First-principles data

[r2SCAN meta-GGA] TaAg (space group P4/nmm): mean atomic volume = 17.7 Å3/atom
[MACE-MPA-0 (machine-learned potential)] CdZnO2 (space group P3m1): mean atomic volume = 14.6 Å3/atom
[optB86b-vdW] Hf4CN3 (space group Pm-3m): mean atomic volume = 11.7 Å3/atom
[DFT (PBEsol)] RbCd4As3 (space group R-3m): mean atomic volume = 26.4 Å3/atom [expt.: volume 26.70 Å³/atom (200 K, diffraction)]